Simulation summary

compound & symmetry & system & expt. & functional & remark & result \\
\hline
Ge$_4$Ir$_3$La$_2$Zn & C222, #21 & neutral La vacancy, 30-atom supercell, elemental reference states & - & PBEsol & - & E$_f$ 4.27 eV \\
MoReS$_3$Se & P2/m, #10 & two-dimensional (2D) nanosheet, 1-layer & - & rVV10 & - & DOS within ~0.2 eV of E$_F$ 0.530 states/eV per atom \\
GeMnO$_5$Y & P$\bar{1}$, #2 & substitutional Sb impurity at the Ge site, 1/4 substitution & - & HSE06 & doubtful: two programs disagree under PBEsol & substitutional energy 2.26 eV \\
BeHg$_2$Te$_3$ & Cm, #8 & substitutional Bi impurity at the Hg site, 1/12 substitution & - & SCAN+rVV10 & - & calculated largest gap near E$_F$ 0.489 eV; calculated HOMO-LUMO energy gap ΔE$_{HL}$ 0.000 eV \\
Cs$_3$Cu$_2$P$_2$Rb & Pm, #6 & substitutional As impurity at the P site (10-fold site), 1/8 substitution & - & HSE06 & - & lattice constant a 6.387 Å; b-axis lattice constant 6.337 Å; cell parameter along the c axis 6.977 Å; average bond length at the dopant site (2 nearest neighbors) 2.352 Å; ΔV/V (per-atom volumes) 0.844 % \\
Sr2CdPAs & Cmc21 & (110) surface, 12.6 Å film & - & MS0 & - & IP 2.80 eV \\
BaLi$_2$Mg$_2$Si$_2$(10$\bar{1}$0) surface & R$\bar{3}$m, #166 & 3.9 Å slab & - & rMS-RPBEl & - & DOS within ~0.2 eV of E$_F$ 0.336 states/eV per atom \\
Hf$_2$IrPd & C2/m, #12 & - & - & r2SCAN & - & DOS within ~0.2 eV of E$_F$ 0.637 states/eV per atom \\
Al$_5$AuLaPt & Imm2, #44 & - & - & vdW-DF-cx & - & cell volume per atom 19.0 Å³/atom \\
MgO2 & Pa-3 & - & MgO2 (Pa-3): optical gap = 4.41 eV (nanostructure, UV-Vis absorption) & DD-r2SCANH & - & calculated largest gap near E$_F$ 8.729 eV; calculated HOMO-LUMO energy gap ΔE$_{HL}$ 8.729 eV \\
As$_8$Ga$_9$N & P31m, #157 & - & - & r2SCAN & - & lattice constant a 6.781 Å; cell parameter along the c axis 9.588 Å \\
monoclinic NiCo2Se4 & C2/m & (001) surface, 5.3 Å film & - & PBEsol & - & γ$_{surf}$ 0.92 J m-2 \\
Ga$_3$Mg$_2$Ni & - & (010) slab, approximately 8 Å thick, indexed in the ordered unit cell, with Li on the outermost Mg sites & - & HSE06 & - & work function Φ 3.32 eV \\
AgErO$_8$W$_2$ & C2/m, #12 & neutral O vacancy (site 1 of 5), 24 atoms per supercell & - & HSE06 & - & calculated HOMO-LUMO energy gap ΔE$_{HL}$ 2.132 eV; cell spin magnetic moment 6 μB; largest on-site spin moment 2.970 μB \\
Cu$_2$Mg$_4$Y & R$\bar{3}$m, #166 & - & - & SevenNet-0 (machine-learned potential) & doubtful: it relaxed to a cell whose proportions differ from the given one's by over 8% & E$_f$ -0.10 eV atom⁻¹ \\
Br$_4$Cs$_2$I$_2$Sn(101) surface & I4/mmm, #139 & 12.8 Å slab & - & r2SCAN & - & EA 4.76 eV \\
C$_3$N$_2$Zr$_6$(110) surface & C2/m, #12 & 14.1 Å slab & - & r2SCAN+D3(BJ) & - & work function Φ 2.86 eV \\
AlClS & P2$_1$/m, #11 & neutral Cl interstitial, 48 atoms per supercell & - & rVV10 & doubtful: the cell isn't fully relaxed & cell spin magnetic moment 0.042 μB; largest on-site spin moment 0.007 μB \\
GaPdY$_2$(110) surface & P4/mmm, #123 & 7.4 Å slab & - & r2SCAN+SOC & - & work function Φ 3.42 eV \\
AgF$_{12}$Ta$_2$ & P$\bar{1}$, #2 & substitutional O impurity at the F site (site 4 of 6), 1/24 substitution & - & vdW-DF2 & doubtful: it includes the strain energy of another functional's geometry & substitutional energy 2.91 eV \\
Co$_4$Sn$_6$Y & I$\bar{4}$2m, #121 & - & - & r2SCAN & - & lattice constant a 6.663 Å; cell parameter along the c axis 9.311 Å; theoretical density 8.332 g/cm^3; mean NN distance 2.564 Å; separation of the closest pair of atoms 2.496 Å \\
ilmenite-type zinc metasilicate & - & substitutional Ge impurity at the Si site, 12.5% Ge doping & - & HSE06 & - & calculated largest gap near E$_F$ 5.700 eV; calculated HOMO-LUMO energy gap ΔE$_{HL}$ 5.700 eV \\
Ga$_3$Ge$_2$NiSc$_3$ & P$\bar{6}$2m, #189 & - & - & PBEsol & - & DOS within ~0.2 eV of E$_F$ 0.516 states/eV per atom; isotropic shear modulus μ (Hill approximation) 56.91 GPa; Hill-averaged Young's modulus 144.0 GPa; elastic modulus C$_{11}$ 155.3 GPa; elastic modulus C$_{12}$ 82.49 GPa; elastic modulus C$_{13}$ 63.57 GPa \\
MgTlO6I & P312 & (11-20) surface, 10.4 Å film & - & PBEsol & - & IP 7.38 eV \\
CoFe$_5$Mn$_2$ & P3m1, #156 & - & - & MACE-MPA-0 (machine-learned potential) & - & incompressibility 184 GPa \\
K2GeF6 & Fm-3m & (110) surface, 5.8 Å film & - & r2SCAN & - & IP 9.04 eV \\
ordered Sn$_{0.5}$Ge$_{1.5}$C$_3$ & R3m, #160 & - & - & r2SCAN+rVV10 & - & cell volume per atom 11.7 Å³/atom \\
Ba2MgAg3Zn4 & C222 & Al substituting for Zn (site 1 of 3), 1 in 12 & - & r2SCAN & - & substitutional energy -0.09 eV \\
Ag$_4$CaY$_3$ & P4/mmm, #123 & neutral Y interstitial, 32 atoms per supercell & - & r2SCAN+rVV10 & - & DOS within ~0.4 eV of E$_F$ 0.658 states/eV per atom \\
PdAg & P-6m2 & (11-20) surface, 7.0 Å film & - & r2SCAN & - & DOS within ~0.2 eV of E$_F$ 0.512 states/eV per atom \\
CaS2C2O6F6 & R-3 & - & - & HSE06+D3 & - & calculated energy band gap 8.49 eV \\
Cd$_4$Mg$_4$Se$_5$Te$_3$ & Pm, #6 & substitutional In impurity at the Mg site (site 2 of 4), 1/8 substitution & - & SevenNet-l3i5 (machine-learned potential) & - & substitutional energy 1.37 eV \\